Computed values

SrIn2O4 (Fd-3m) was studied in DD-RSH-CAM, where its computed min. direct gap equals 4.657 eV. When SrIn2O4 (orthorhombic, Pnma) is measured, the band gap is 3.8 eV (powder, UV-vis diffuse reflectance).

Within SG4, ZrPtS₃Te (P3m1) (remark: doubtful: the gap is so narrow that the bands may be crossed or inverted) is found to have a computed min. direct gap of 0.620 eV.

Within HSE06, ScSeF (P4/nmm) is found to have a computed min. direct gap of 1.414 eV.

gallium(II) sulfide (GaS) (R3̄m) ([112̄0] axis strained uniaxially by -3%) was studied in HSE06+D3(BJ), where its computed min. direct gap equals 2.896 eV. Measurements on GaS (3-layer polytype, R-3m) find a band gap of 2.55 eV (film, room-temperature photoluminescence).

Within HSE06, magnesium oxide (MgO) (+2% strain along the [001] axis, no transverse cell relaxation) is found to have a computed min. direct gap of 6.342 eV. When unstrained MgO (Fm-3m) is measured, the band gap is 7.7 eV (direct, optical).

Within HSE06+D3, tin tetrachloride (SnCl₄) (P4̄3m) is found to have a computed min. direct gap of 4.868 eV.

K3RbBeAs2 (R3m) (on the lattice of K3RbBeP2) was studied in HSE06, where its computed min. direct gap equals 1.810 eV.

lanthanum scandate (LaScO₃) (P6̄m2) (in the LaYO₃ lattice) was studied in HSE06, where its computed min. direct gap equals 3.216 eV. Experimentally, unstrained LaScO3 (Pnma) has a band gap of 6.0 eV (onset of optical conductivity).

Within TASK, InAl₂BN₄ (P4̄2m) ((001)-plane biaxial strain: +2%) is found to have a computed min. direct gap of 2.800 eV.

CaZn2PI3 (Pm) was studied in DD-PBE0, where its computed min. direct gap equals 3.827 eV.

Within HSEsol, CaMg₂S₃ (Immm) is found to have a computed min. direct gap of 4.149 eV.

Within r2SCAN, LuScO₄ (Cm) is found to have a computed min. direct gap of 4.018 eV.

Within r2SCANh, SiSn (P6₃mc) (+2% (0001) biaxial strain, out-of-plane dimension fixed) is found to have a computed min. direct gap of 0.744 eV, a total energy per atom referenced to zero strain of 10.86 meV per atom and a mean biaxial stress (tension positive) of 3.078 GPa.

Cs₂Sn₂Cl₅I (Amm2) ((001)-plane biaxial strain: -1%) was studied in M06-2X, where its computed min. direct gap equals 4.082 eV.

Within PBEsol+U, Mg₂Hg₂ZnS₅ (R3m) is found to have a computed min. direct gap of 0.508 eV.

Within mBEEF, LT-TiPtGe (+1.5% strain along the [110] axis, no transverse cell relaxation) is found to have a computed min. direct gap of 1.885 eV.

Within DD-r2SCANH+SOC, Hf₂Sn₃S₁₀ (P3̄m1) ([112̄0]–[0001] shear strain: +5.4%) is found to have a computed min. direct gap of 2.751 eV.

Within DSH, BeZnTe₂ (P4̄m2) ([001] axis strained uniaxially by +1.5%) is found to have a computed min. direct gap of 3.035 eV.

Within DD-PBE0, In3AlP4 (R3m) (+1.5% shear strain between [11-20] and [0001]) is found to have a computed min. direct gap of 1.725 eV. In the lab, In3AlP4 (alloy, P63mc) shows a band gap of 2.05 eV (nanostructure, 300 K, cathodoluminescence).

SnGeS₃ (R3̄) was studied in evGW@r2SCAN, where its computed min. direct gap equals 1.223 eV. Experiment gives SnGeS3 (P21/c) a band gap of 2.23 eV.

Within TM, BaSbAsO6 (P312) (at 8 GPa) is found to have a computed min. direct gap of 3.796 eV.

c-boron nitride was studied in HSE06, where its computed min. direct gap equals 10.52 eV. Experimentally, BN (hexagonal (layered), P63/mmc) has a smallest direct gap of 6.42 eV (film, 300 K, photocurrent excitation spectroscopy).

Within HSE06, Rb₅K₃S₄ (Pm) is found to have a computed min. direct gap of 3.094 eV.

MgZrN₂ (R3̄m) (-3% (0001) biaxial strain, out-of-plane dimension fixed) was studied in HSE06, where its computed min. direct gap equals 2.860 eV.